Computed values

Q: What does HSEsol give for ScGe2SbTe5 (P3m1, trigonal) (uniaxial strain ε = +1.6% along [1-100])?
A: The theoretical smallest direct gap is 0.623 eV.

Q: What does r²SCAN give for HfSi3C4 (P3m1, trigonal) (at 15 gigapascals)?
A: The lattice constant a is 3.106 Å, the lattice constant c is 20.87 Å, the density is 5.921 g/cm³, the mean distance to the nearest neighbour is 1.893 Å, the shortest distance from C to its first shell of neighbours is 1.833 Å and the longest distance from C to its first shell of neighbours is 2.125 Å.

Q: What does GW (G₀W₀@LDA) give for KH (Fm-3m, cubic)?
A: The theoretical band gap is 5.89 eV.

Q: What does GGA-PBEsol give for HfZrO4 (P-4m2, tetragonal) (ε_biax = -0.75% in the (001) plane)?
A: The theoretical smallest direct gap is 4.411 eV.

Task: estimate the GGA-PBEsol result for pyrochlore Sc2Si2O7 (at 6 gigapascals).
Answer: lattice constant a 9.223 Å, density 4.370 g/cm³, mean distance to the nearest neighbour 1.832 Å and mean distance from the Sc site to its 2 nearest neighbours 1.997 Å
In experiments on Sc2Si2O7 (Fd-3m) at ambient pressure, a = 9.287 Å (powder, X-ray diffraction). In experiments on Sc2Si2O7 (pyrochlore, Fd-3m) at ambient pressure, the density is 4.28 g/cm³.

Task: estimate the GW (G₀W₀@PBE) result for antifluorite Rb2Se (Fm-3m) (+2.4% biaxial strain in the (110) plane, other dimensions held).
Answer: theoretical smallest direct gap 3.353 eV

Task: estimate the GGA-PBE result for Na2Ti2Sb2O (I4/mmm, tetragonal).
Answer: lattice constant a 4.148 Å, lattice constant c 16.86 Å, density 4.594 g/cm³, mean distance to the nearest neighbour 2.601 Å, shortest distance from Sb to its first shell of neighbours 2.904 Å and longest distance from Sb to its first shell of neighbours 3.569 Å
In experiments on Na2Ti2Sb2O (I4/mmm), a = 4.144, c = 16.561 Å.

Task: estimate the GGA-PBE result for SnS (P6_3mc, hexagonal) (cell parameters taken from PbS).
Answer: theoretical band gap 0.00 eV
In experiments on unstrained SnS (Pnma), the band gap is 1.06 eV (single crystal, 300 K, indirect, XPS and IPES).

Q: What does r²SCAN give for Nb3AlC2 (P63/mmc)?
A: The lattice constant a is 3.116 Å, the lattice constant c is 19.19 Å, the density is 6.787 g/cm³, the mean distance to the nearest neighbour is 2.306 Å, the shortest distance from C to its first shell of neighbours is 2.183 Å and the longest distance from C to its first shell of neighbours is 2.233 Å.

Task: estimate the HSE06@PBE result for Cs4RhAuC4 (P-3m1).
Answer: theoretical band gap 1.59 eV

Task: estimate the GGA-PBE result for SiGe (P3m1, trigonal) (uniaxial strain ε = -0.5% along [1-100]).
Answer: lattice constant a 3.949 Å, lattice constant c 12.99 Å, density 3.802 g/cm³, mean distance to the nearest neighbour 2.405 Å, shortest distance from Si to its first shell of neighbours 2.357 Å and longest distance from Si to its first shell of neighbours 2.445 Å

Q: What does AM05 give for Mn3FeF8 (P2/m)?
A: The net magnetic moment is 0.08 μB/atom.

Task: estimate the LDA result for ZnSnO2 (P4/nmm, tetragonal).
Answer: lowest optical phonon at the zone centre (negative if imaginary) -108.5 cm⁻¹

Q: What does GGA-PBEsol give for TaMoC2 (P4/mmm, tetragonal)?
A: The density of states within about 0.2 eV of the Fermi level is 0.449 states/eV per atom, the mean Fermi velocity is 7.024 10⁵ m/s, the shear modulus (Hill average) is 212.9 GPa, the Young's modulus (Hill average) is 531.0 GPa, the elastic constant C11 is 627.2 GPa and the elastic constant C12 is 306.1 GPa.

Task: estimate the GGA-PBEsol result for ScInN2 (R-3m, rhombohedral) (remark: without LO-TO splitting).
Answer: highest zone-center phonon frequency 580 cm-1

Task: estimate the GGA-PBE result for rutile (TiO2) (ε_biax = -1% in the (001) plane).
Answer: theoretical smallest direct gap 1.880 eV
As measured, unstrained TiO2 (rutile, P42/mnm) has a smallest direct gap of 3.2 eV.

Task: estimate the r2SCAN+rVV10 result for MnBr2 (C2/m, monoclinic) (at 0.5 gigapascals).
Answer: largest spin moment on one atom 4.490 μB
As measured, MnBr2 (trigonal, P-3m1) at ambient pressure has an ordered moment of 5 μB (for Mn, 1.35 K).

Task: estimate the r²SCAN result for In2PAs (P-4m2, tetragonal).
Answer: theoretical band gap 0.53 eV

Task: estimate the AM05 result for RbTlSnF6 (P3m1, trigonal) (cell parameters taken from CsTlSnF6).
Answer: theoretical smallest direct gap 4.663 eV

Q: What does PBE+U give for Be15Gd6Pd8 (Fm-3m, cubic)?
A: The largest spin moment on one atom is 6.990 μB.

Task: estimate the MACE-MPA-0 (machine-learned potential) result for FeZn3Ni3Ge (P4mm, tetragonal) (remark: without LO-TO splitting).
Answer: highest zone-center phonon frequency 229 cm-1

Q: What does HSEsol give for zinc-blende HfC (F-43m, cubic)?
A: The theoretical smallest direct gap is 0.880 eV.

Task: estimate the GGA-PBEsol result for MnFePdNi (Pmm2, orthorhombic).
Answer: lattice constant a 2.670 Å, lattice constant b 3.543 Å, lattice constant c 5.298 Å, density 9.142 g/cm³ and mean distance to the nearest neighbour 2.534 Å

Task: estimate the r²SCAN result for WMoGe2Si2 (Amm2, orthorhombic) (ε_biax = +2% in the (001) plane).
Answer: theoretical band gap 0.00 eV

Task: estimate the SevenNet-0 (machine-learned potential) result for Mn3Pt (P-4m2, tetragonal) (ε_biax = -0.75% in the (001) plane) (remark: doubtful).
Answer: volume 12.7 Å³/atom
As measured, unstrained Mn3Pt (Pm-3m) has a volume of 14.08 Å³/atom (diffraction).

Q: What does PET-OMAD-S+D3(BJ) (machine-learned potential) give for WMoS2Te2 (P3m1, trigonal) (ε_biax = -1% in the (0001) plane)?
A: The energy relative to the unstrained cell is 2.680 meV/atom and the mean in-plane stress, positive in tension is -2.325 GPa.

Q: What does LDA give for AgInMo2O8 (I-4, tetragonal) (remark: doubtful: it includes the strain energy of another functional's geometry)?
A: The formation energy is -1.88 eV/atom.

Q: What does rev-vdW-DF2 give for ReSTe (R3m, rhombohedral) (at 2 gigapascals)?
A: The density of states within about 0.2 eV of the Fermi level is 0.760 states/eV per atom and the mean Fermi velocity is 3.137 10⁵ m/s.

Q: What does GFN1-xTB (tight binding) give for Co3NiSi8 (Pm-3m, cubic) (ε_biax = -4.5% in the (110) plane)?
A: The energy relative to the unstrained cell is 43.56 meV/atom and the mean in-plane stress, positive in tension is -12.42 GPa.

Q: What does GGA-PBEsol give for AgHg (Pm-3m, cubic)?
A: The density is 13.59 g/cm³, the mean distance to the nearest neighbour is 2.904 Å, the lattice constant a is 3.353 Å and the mean distance from the Hg site to its 8 nearest neighbours is 2.904 Å.

Q: What does HSEsol give for BaBiO2Cl (Cmcm, orthorhombic) (ε_biax = +1% in the (001) plane)?
A: The theoretical smallest direct gap is 4.415 eV.
When unstrained BaBiO2Cl (Cmcm) is measured, the band gap is 3.71 eV (powder, UV-vis diffuse reflectance).

Task: estimate the PET-MAD-S 1.6 (machine-learned potential) result for an ultrathin sheet of WMoTe4 (+2.4% in-plane biaxial strain).
Answer: energy relative to the unstrained cell 13.49 meV/atom and mean in-plane stress, positive in tension 2.451 N/m